Simulation summary

K2CuPtO4 (space group Cmmm) by DFT (r2SCAN) -> average volume per atom 13.7 Å^3/atom
monoclinic Fe2F7 (space group P2_1) by r2SCAN+U -> magnetic moment per atom 0.00 μB/atom
ErPt3 (space group Pm-3m) by DFT-PBE -> average volume per atom 17.2 Å^3/atom; vs lab value: volume 16.63 Å³/atom (diffraction)
NaBrF4 (space group I4/mcm) by hybrid DFT (HSE06) -> calculated lowest direct bandgap 4.85 eV